formula  space group  case  method  remark  result  expt.
Ni  -  -  DFT-LDA  -  Debye temperature derived from elastic moduli 527.5 K  Debye temperature 375 K (coarse-grained)
ordered MgS0.8Te0.2  I-4m2, tetragonal  -  PET-OMat-S (machine-learned potential)  without LO-TO splitting  highest phonon wavenumber at q = 0 (without LO–TO splitting) 379 cm^-1  -
HfNbV2O8  C2/m  -1.2% biaxial strain in the (100) plane  GGA-PBE  -  D(E) averaged from about 0.4 eV below to about 0.4 eV above EF 0.493 states/eV per atom; DOS spin polarization near EF 98.17 %; largest single-site spin moment (m_max) 1.411 μ_B; energy difference ΔE with respect to the unstrained lattice 2.536 meV per atom; direction-averaged in-plane stress σip (positive for tension) -2.983 GPa  -
rock-salt SnTe  Fm-3m  -  rVV10  -  mass per unit volume 6.055 g/cm3  density 6.48 g/cm³
ordered Hf0.5Ti0.5O2  I-4m2, tetragonal  -  GW (G₀W₀@PBE)  -  calculated Eg 4.10 eV  Hf0.5Ti0.5O2 (orthorhombic, Pbcn): optical gap 3.42 eV (film, annealed, indirect allowed transition, XPS Hf:Ti 0.38:0.62, optical absorption)
InGa2AlO6  Cm  -  SevenNet-l3i5 (machine-learned potential)  -  bulk elastic modulus 146 GPa  -
Hg4ZnTe5  I-4m2  +2.25% biaxial strain in the (110) plane  PET-OMAD-S (machine-learned potential)  -  cell volume per atom 33.6 Å³ per atom  -
Cd5S3Se2  R3m  -1% biaxial strain in the (0001) plane  PET-OMAD-S+D3(BJ) (machine-learned potential)  without LO-TO splitting  highest phonon wavenumber at q = 0 (without LO–TO splitting) 306 cm^-1  -
Ca5ZnO6  Amm2, orthorhombic  -  GGA-PBE  doubtful: it includes the strain energy of another functional's geometry  heat of formation -2.68 eV per atom  -
Pb2ZrTiO6  P4/mmm, tetragonal  at 1.5 GPa  GGA-PBE  doubtful  average electron effective mass 0.75 m_0  -
L10 PdZn  -  [001] axis strained uniaxially by +0.8%  GGA-PBEsol  -  wavenumber of the lowest-lying optical phonon at the Brillouin zone centre (negative if imaginary) 176.6 cm^-1  -
MnBr2  -  atomically thin sheet  DFT-LDA  not the ground state  largest single-site spin moment (m_max) 4.436 μ_B  -
Pt2Mo-type VNi2  -  [100] axis strained uniaxially by +3%  MEAM (force field)  -  cell volume per atom 12.3 Å³ per atom  unstrained VNi2 (Immm): volume 11.57 Å³/atom (diffraction)
TaVC2  P-6  -  r²SCAN  -  D(E) averaged from about 0.4 eV below to about 0.4 eV above EF 0.426 states/eV per atom  -
In3AsSb2  Imm2  +1.5% uniaxial strain along [100], other dimensions held  MACE-MPA-0 (machine-learned potential)  -  wavenumber of the lowest-lying optical phonon at the Brillouin zone centre (negative if imaginary) 47.12 cm^-1  -
ZrTaSi2  P4/mmm, tetragonal  -  MACE-MPA-0 (machine-learned potential)  -  bulk elastic modulus 130 GPa  -
CsAgO  I4/mmm, tetragonal  I4/mmm before relaxation  HSE06@PBE  -  calculated Eg 2.96 eV  -
In3P2As  I-4m2, tetragonal  (100) in-plane biaxial strain of -1.6%  PET-OMat-S (machine-learned potential)  -  cell volume per atom 26.9 Å³ per atom  -
Re3V3Pt2  P-6m2, hexagonal  -  GGA-PBE  -  D(E) averaged from about 0.2 eV below to about 0.2 eV above EF 1.177 states/eV per atom  -
FeNbS4  P-6m2, hexagonal  -  rVV10  -  calculated Eg 0.00 eV  -
ordered AlAs0.5Sb0.5  R3m, rhombohedral  at 2 GPa  PET-OMat-S (machine-learned potential)  -  G_VRH 31.66 GPa; isotropic Young's modulus in the Voigt–Reuss–Hill (VRH) scheme 81.63 GPa; elastic stiffness coefficient c11 111.2 GPa; elastic stiffness coefficient c12 42.23 GPa; elastic stiffness coefficient c13 37.67 GPa; elastic stiffness coefficient c33 123.4 GPa  -
In3AlN2Sb2  Cmm2, orthorhombic  -  r²SCAN  -  cell volume per atom 22.2 Å³ per atom  -
MnFePtNi  P4mm, tetragonal  -  DFT-LDA  doubtful: it relaxed to a cell whose proportions differ from the given one's by over 8%  magnetic moment per atom 1.13 Bohr magnetons per atom  -
simple cubic Sb  -  -  PBEsol+D3(BJ)  -  cell volume per atom 27.3 Å³ per atom  volume 31.55 Å³/atom (diffraction)